We ran PBE+D3 on YAG (Y3Al5O12) (space group Ia-3d) (remark: without LO-TO splitting) and found that its highest optical phonon frequency at Γ is 847 cm-1. When Y3Al5O12 (Ia-3d) is measured, the highest zone-centre phonon is 857 cm⁻¹ (garnet, powder, 300 K, Raman spectroscopy).